{"formula": "ordered Mg0.75Zn0.25O", "sg": "Pm-3m, #221", "case": "ε_[111] = -1.5%, uniaxial", "xc": "rigid-ion Morse (force field)", "volume [A^3/atom]": 9}
{"formula": "BaPb3Se4", "sg": "Cmmm, #65", "xc": "SCAN", "volume [A^3/atom]": 31}
{"formula": "YPdP", "sg": "P63/mmc, #194", "xc": "WC", "volume [A^3/atom]": 18}
{"formula": "ZrZnGe2", "sg": "P4/nmm, #129", "xc": "HSE06 hybrid DFT", "volume [A^3/atom]": 17}
{"formula": "ordered Cd0.25Hg0.5Zn0.25Te", "sg": "I-4, #82", "xc": "MACE-MPA-0 (machine-learned potential)", "volume [A^3/atom]": 35}
{"formula": "ordered Sn0.375Si0.125Ge0.5", "sg": "Pmm2, #25", "xc": "DFT (PBEsol)", "volume [A^3/atom]": 27}
{"formula": "smithsonite (ZnCO3)", "sg": "R-3c, #167", "xc": "DFT-LDA", "volume [A^3/atom]": 9, "experiment": "volume = 9.39 Å³/atom (diffraction)"}
{"formula": "Ti2ZnGa3", "sg": "R-3m", "xc": "r²SCAN+SOC", "volume [A^3/atom]": 15}
{"formula": "MgZrN2", "sg": "R-3m", "case": "at 15 GPa", "xc": "WC", "volume [A^3/atom]": 11}
{"formula": "RuCoNiAl3", "sg": "P4mm", "case": "-1% biaxial strain in the (001) plane", "xc": "r²SCAN+rVV10", "volume [A^3/atom]": 12}
{"formula": "β-GaS", "sg": "P63/mmc, #194", "xc": "r²SCAN+D4", "volume [A^3/atom]": 21, "experiment": "volume = 21.57 Å³/atom (diffraction)"}
{"formula": "Hg3ZnTe4", "sg": "Amm2", "xc": "SOGGA11", "volume [A^3/atom]": 37}
{"formula": "CuIn2SbSe2", "sg": "I-4m2", "xc": "HSE06 hybrid DFT", "volume [A^3/atom]": 28}
{"formula": "Ag2CuSbTe4", "sg": "I-42m, #121", "xc": "r²SCAN+SOC", "volume [A^3/atom]": 31}
{"formula": "ordered Ga0.5Al0.5As", "sg": "Pmm2, #25", "xc": "DFT (PBEsol)", "volume [A^3/atom]": 23}
{"formula": "Nb2MoRu", "sg": "Fm-3m, #225", "xc": "r2SCAN meta-GGA", "volume [A^3/atom]": 16}